PtPd2IrSi4 [Pm] by DFT-PBEsol => electronic DOS in a window of about ±0.2 eV centered on the Fermi energy 0.225 states/eV per atom
Pb3ZrNb2O9 [Pm] by SevenNet-l3i5 (machine-learned potential) => atomic volume 14.4 Å^3/atom
zircon-type ZrSiO4 by DFT-PBEsol => unit cell dimension a 6.618 Å, unit-cell parameter c 5.986 Å, ρ 4.644 g/cm³, average nearest-neighbour interatomic distance 1.715 Å, min. Zr–1NN distance 2.128 Å, maximum first-shell Zr–neighbour separation r_max 2.266 Å; vs observed: a = 6.61, c = 5.98 Å (zircon), density 4.6 g/cm³ (zircon, natural zircon sand grains)
O4TiV, 2D slab by DFT-PBEsol => electronic DOS in a window of about ±0.2 eV centered on the Fermi energy 0.557 states/eV per atom, near-EF spin polarization 99.82 %, largest local spin magnetic moment μ_spin 0.754 Bohr magnetons
tetragonal CuIn2PS2 [I-4m2] by DFT-PBEsol => atomic volume 22.3 Å^3/atom
Mg2Ni [I4/mcm] by DFT-PBE (remark: doubtful) => electronic DOS in a window of about ±0.2 eV centered on the Fermi energy 0.344 states/eV per atom
diamond-cubic Ge [Fd-3m] by DFT-r2SCAN => bulk elastic modulus 72 GPa; vs observed: bulk modulus 75.8 GPa
tetragonal GdNaO2 [I4_1/amd], under biaxial strain of +2% in the (001) plane by PET-OMat-S (machine-learned potential) => atomic volume 14.7 Å^3/atom; vs observed: unstrained GdNaO2 (I41/amd): volume 14.28 Å³/atom (diffraction)
tetragonal CaCuSe2 [P4/mmm] by WC => formation energy per atom -0.90 eV/atom
trigonal K3NaO8Te2 [P-3m1] by DFT-PBEsol => formation energy per atom -1.40 eV/atom
β-AgI [P63mc] by DFT-PBEsol (remark: without LO-TO splitting) => highest phonon wavenumber at q = 0 (without LO–TO splitting) 124 cm⁻¹; vs observed: AgI (P63mc): highest zone-centre phonon 112 cm⁻¹ (nanostructure, Raman scattering)
Na2YAgBr6 [Fm-3m] by PW91 => electron band mass 0.37 m_0
gallium phosphide (GaP), 2D slab by DFT-PBE => average nearest-neighbour interatomic distance 2.262 Å, out-of-plane distance between the outermost atoms 0.000 Å, unit cell dimension a 3.917 Å, average distance from the P site to its 3 nearest neighbors 2.262 Å
HfZr3C4 [C2/m] by DFT-PBE => atomic volume 12.9 Å^3/atom
Y2MnFeO6 [P-6m2] by DFT-HSE06 (remark: not the ground state) => net magnetization 0.90 μB/atom
hexagonal MoReS2Te2 [P-6m2], under 4.5 GPa by PBE+D3(BJ) => dilatation ΔV/V -6.822 %